Computed values

compound & symmetry & theory & result & lab value \\
\hline
bromellite (BeO) & - & revPBE & speed of sound for longitudinal waves 11.7 km s⁻¹; transverse elastic wave velocity 7.18 km s⁻¹; Debye temperature 1223 K & longitudinal speed of sound = 11910 m/s (porosity 0.006), transverse speed of sound = 7.279 km/s (wurtzite, 298 K, Hill average from single-crystal constants, ultrasonic pulse), Debye temperature = 1173 K \\
Ti$_{2}$Na$_{2}$As$_{2}$O & I4/mmm, no. 139 & PBEsol & speed of sound for longitudinal waves 5.36 km s⁻¹; transverse elastic wave velocity 3.07 km s⁻¹; Debye temperature 381 K & - \\
Mg2Pb & Fm-3m & LAK & speed of sound for longitudinal waves 3.74 km s⁻¹; transverse elastic wave velocity 2.31 km s⁻¹; Debye temperature 250 K & Debye temperature = 275 K (from elastic constants, from measured elastic constants) \\
NaCl-type RbI & - & LDA & speed of sound for longitudinal waves 2.42 km s⁻¹; transverse elastic wave velocity 1.26 km s⁻¹; Debye temperature 107 K & longitudinal speed of sound = 2.24 km/s (B1, polycrystal), transverse speed of sound = 1.198 km/s (298 K), Debye temperature = 115 K (measured at about half the Debye temperature) \\
rocksalt AgBr & Fm-3m, no. 225 & r2SCAN+rVV10 & speed of sound for longitudinal waves 3.13 km s⁻¹; transverse elastic wave velocity 1.27 km s⁻¹; Debye temperature 146 K & longitudinal speed of sound = 2.9 km/s, Debye temperature = 144 K (298 K, calorimetric, fitted to room-temperature data) \\
AlAs & - & optB86b-vdW & speed of sound for longitudinal waves 5.83 km s⁻¹; transverse elastic wave velocity 3.34 km s⁻¹; Debye temperature 384 K & longitudinal speed of sound = 5.7 km/s (approximate, derived from GaAs/AlAs superlattice line frequencies with elastic model, along growth axis, Raman folded acoustic phonons), Debye temperature = 417 K (sphalerite) \\
LaCoGe3 & I4mm & r2SCAN & speed of sound for longitudinal waves 4.92 km s⁻¹; transverse elastic wave velocity 2.82 km s⁻¹; Debye temperature 352 K & - \\
rutile CrO$_{2}$ & P4$_{2}$/mnm, no. 136 & PBE & speed of sound for longitudinal waves 8.98 km s⁻¹; transverse elastic wave velocity 4.94 km s⁻¹; Debye temperature 757 K & - \\
chalcopyrite SnCdP$_{2}$ & I-42d, no. 122 & vdW-DF3-opt2 & speed of sound for longitudinal waves 4.56 km s⁻¹; transverse elastic wave velocity 2.44 km s⁻¹; Debye temperature 273 K & Debye temperature = 264 K (chalcopyrite) \\
CuDyGe & P6$_{3}$mc, no. 186 & PBE & speed of sound for longitudinal waves 4.31 km s⁻¹; transverse elastic wave velocity 2.52 km s⁻¹; Debye temperature 308 K & - \\
Cu$_{3}$MgO$_{6}$H$_{6}$Cl$_{2}$ & P-3m1, no. 164 & r2SCAN+D4 & speed of sound for longitudinal waves 5.14 km s⁻¹; transverse elastic wave velocity 2.92 km s⁻¹; Debye temperature 434 K & - \\
CuCs$_{2}$Cl$_{4}$ & Pnma, no. 62 & optB88-vdW & speed of sound for longitudinal waves 2.59 km s⁻¹; transverse elastic wave velocity 1.24 km s⁻¹; Debye temperature 128 K & - \\
PtAs2 & Pa-3 & optB88-vdW & speed of sound for longitudinal waves 4.88 km s⁻¹; transverse elastic wave velocity 2.84 km s⁻¹; Debye temperature 351 K & Debye temperature = 325 K (approximate) \\
hcp Dy & P6$_{3}$/mmc, no. 194 & revPBE & speed of sound for longitudinal waves 3.01 km s⁻¹; transverse elastic wave velocity 1.79 km s⁻¹; Debye temperature 184 K & longitudinal speed of sound = 2960 m/s, or 2.96 km/s (hcp, 293 K), transverse speed of sound = 1.78 km/s, Debye temperature = 158 K (298 K, calorimetric) \\
NaCl & - & MS2 & speed of sound for longitudinal waves 4.87 km s⁻¹; transverse elastic wave velocity 2.83 km s⁻¹; Debye temperature 333 K & longitudinal speed of sound = 4.63 km/s (298 K), transverse speed of sound = 2.603 km/s (rock salt, 295 K, Hill average of measured single-crystal constants, ultrasonic pulse), Debye temperature = 321 K (cubic, single crystal) \\
Co$_{3}$YB$_{2}$ & P6/mmm, no. 191 & LAK & speed of sound for longitudinal waves 6.90 km s⁻¹; transverse elastic wave velocity 4.26 km s⁻¹; Debye temperature 623 K & Debye temperature = 573 K (calorimetric, specific heat) \\
fcc Ca & - & optB88-vdW & speed of sound for longitudinal waves 4.00 km s⁻¹; transverse elastic wave velocity 2.04 km s⁻¹; Debye temperature 195 K & longitudinal speed of sound = 4180 m/s (fcc (A1), 348 K), transverse speed of sound = 2.49 km/s, Debye temperature = 225 K (calorimetric) \\
orthorhombic I & - & vdW-DF3-opt2 & speed of sound for longitudinal waves 2.38 km s⁻¹; transverse elastic wave velocity 1.41 km s⁻¹; Debye temperature 122 K & Debye temperature = 106 K (measured at about half the Debye temperature) \\
fct PtFe & - & r2SCAN+rVV10 & speed of sound for longitudinal waves 4.82 km s⁻¹; transverse elastic wave velocity 2.49 km s⁻¹; Debye temperature 342 K & PtFe (L1_0, P4/mmm): Debye temperature = 340 K (correlated Debye model) \\
CaO & - & r2SCAN+rVV10 & speed of sound for longitudinal waves 8.25 km s⁻¹; transverse elastic wave velocity 4.96 km s⁻¹; Debye temperature 684 K & longitudinal speed of sound = 8.211 km/s (rock salt, 298 K, Hill average of single-crystal constants, pulse ultrasonics), transverse speed of sound = 4.92 km/s (298 K), Debye temperature = 674.4 K (rock salt, 298 K, from elastic constants, Hill average, pulse ultrasonics) \\
La$_{3}$Se$_{4}$ & I-43d, no. 220 & rev-vdW-DF2 & speed of sound for longitudinal waves 4.09 km s⁻¹; transverse elastic wave velocity 2.14 km s⁻¹; Debye temperature 240 K & Debye temperature = 195 K (calorimetric) \\
chalcopyrite CuGaSe2 & I-42d & PBEsol & speed of sound for longitudinal waves 4.46 km s⁻¹; transverse elastic wave velocity 2.34 km s⁻¹; Debye temperature 278 K & Debye temperature = 275 K (chalcopyrite) \\
half-Heusler CoZrSb & - & optB86b-vdW & speed of sound for longitudinal waves 5.55 km s⁻¹; transverse elastic wave velocity 3.15 km s⁻¹; Debye temperature 393 K & longitudinal speed of sound = 5.623 km/s, transverse speed of sound = 3.12 km/s (give or take 0.22, at room temperature, by ultrasonic pulse-echo, on a polycrystal), Debye temperature = 376 K (polycrystal, 96% dense, from elastic constants, from pulse-echo sound velocities) \\
PbO-type FeSe & - & PBE+D3 & speed of sound for longitudinal waves 3.42 km s⁻¹; transverse elastic wave velocity 2.07 km s⁻¹; Debye temperature 242 K & Debye temperature = 200 K (roughly, from the speeds of sound, on a single crystal) \\
Nb$_{2}$CAs MAX phase & P6$_{3}$/mmc, no. 194 & revPBE+D3 & speed of sound for longitudinal waves 7.06 km s⁻¹; transverse elastic wave velocity 4.05 km s⁻¹; Debye temperature 554 K & Debye temperature = 520 K (211 MAX phase, calorimetric) \\
hexagonal close-packed Re & - & r2SCAN & speed of sound for longitudinal waves 5.49 km s⁻¹ & longitudinal speed of sound = 5.33 km/s (ultrasonic) \\
Ge & - & LDA & speed of sound for longitudinal waves 5.08 km s⁻¹; transverse elastic wave velocity 3.07 km s⁻¹; Debye temperature 358 K & longitudinal speed of sound = 5.295 km/s (cubic, 0 K), transverse speed of sound = 3.1 km/s (293 K), Debye temperature = 374 K (compiled low-temperature limit) \\
Al$_{2}$Ca$_{3}$Si$_{3}$O$_{12}$ & Ia-3d, no. 230 & revPBE+D3 & speed of sound for longitudinal waves 9.07 km s⁻¹; transverse elastic wave velocity 5.34 km s⁻¹; Debye temperature 805 K & longitudinal speed of sound = 9.31 km/s (grossular (garnet)), transverse speed of sound = 5.498 km/s (295 K, Voigt-Reuss-Hill average of measured elastic constants), Debye temperature = 824 K (grossular garnet, 300 K) \\
MgCaSi & Pnma, no. 62 & revTPSS & speed of sound for longitudinal waves 6.92 km s⁻¹; transverse elastic wave velocity 4.33 km s⁻¹; Debye temperature 500 K & - \\
Ti$_{2}$CS & P6$_{3}$/mmc, no. 194 & optB86b-vdW & speed of sound for longitudinal waves 8.91 km s⁻¹; transverse elastic wave velocity 5.44 km s⁻¹; Debye temperature 772 K & longitudinal speed of sound = 8180 m/s (polycrystal), transverse speed of sound = 5248 m/s (polycrystal), Debye temperature = 611 K (211 MAX phase, calorimetric) \\
Au$_{3}$Ba$_{4}$Ge$_{20}$ & Pm-3n, no. 223 & LDA & speed of sound for longitudinal waves 3.91 km s⁻¹; transverse elastic wave velocity 1.99 km s⁻¹; Debye temperature 234 K & Debye temperature = 251 K (type-I clathrate, diffraction, powder XRD ADPs) \\
spinel CuRh2S4 & Fd-3m & LAK & speed of sound for longitudinal waves 5.27 km s⁻¹; transverse elastic wave velocity 2.47 km s⁻¹; Debye temperature 316 K & - \\